Computed values

Within SevenNet-l3i5 (machine-learned potential), AuRu2Y3 (P4/mmm, no. 123) is found to have a V/N of 21 Å³/atom.

Within r2SCAN+rVV10, GaAlS2Se (Cm) is found to have a V/N of 23 Å³/atom.

Within PBEsol, CsPbInCl6 (P312) is found to have a V/N of 36 Å³/atom.

Within HSE06, Zr2TiCo3Cu6 (Fmmm) is found to have a V/N of 13 Å³/atom.

Within PBEsol, ZrNaRb2OF5 (I4mm, no. 107) is found to have a V/N of 16 Å³/atom.

In2Pd4SnSbBi2 (Cm) was studied in PBEsol, where its V/N equals 22 Å³/atom.

Ga4Ru2CoFe (I4mm, no. 107) was studied in r2SCAN (remark: doubtful), where its V/N equals 13 Å³/atom.

Pb2SrTe3 (Immm, no. 71) was studied in PBEsol, where its V/N equals 34 Å³/atom.

Zn2CdMg3Te6 (Cm, no. 8) was studied in MACE-MPA-0 (machine-learned potential), where its V/N equals 33 Å³/atom.

Within PET-OMAD-S (machine-learned potential), Sc4TiN5 (I4/mmm) is found to have a V/N of 11 Å³/atom.

SnS (P4/nmm, no. 129) was studied in PBEsol, where its V/N equals 24 Å³/atom. As measured, SnS (Pnma) has a volume of 24.31 Å³/atom (diffraction).

Within PBEsol, Au9Ag3Pd2Mg2 (C2, no. 5) is found to have a V/N of 17 Å³/atom.

Y3Ni2CuAl3 (P-62m) was studied in PBEsol, where its V/N equals 18 Å³/atom.

Within PET-OMat-S (machine-learned potential), Sn2CoFeCu (Pmma, no. 51) is found to have a V/N of 16 Å³/atom.

Within HSE06, AuPdTi4 (P4/mmm, no. 123) is found to have a V/N of 16 Å³/atom.

La2BaO2 (I4/mmm, no. 139) was studied in SevenNet-0 (machine-learned potential), where its V/N equals 32 Å³/atom.

Within PBEsol, RbNdS2 (R-3m) is found to have a V/N of 28 Å³/atom. Measurements on it find a volume of 29.06 Å³/atom (293 K, diffraction).

Within MACE-MPA-0 (machine-learned potential), Na3SeH (Pm-3m) is found to have a V/N of 19 Å³/atom.

Within PBEsol, Mo2ReTi5 (Pmm2, no. 25) is found to have a V/N of 16 Å³/atom.

Ca3N2 (C2/m) was studied in HSE06, where its V/N equals 17 Å³/atom.

NaPb4B3N6 (Im-3m) was studied in HSE06, where its V/N equals 15 Å³/atom.

Al2GaN2P (P3m1, no. 156) was studied in PET-OMAD-S (machine-learned potential), where its V/N equals 14 Å³/atom.

GaPt2Si (P21/m, no. 11) was studied in r2SCAN, where its V/N equals 15 Å³/atom.

Within PBEsol, HfNb2CN2 (I4mm) is found to have a V/N of 11 Å³/atom.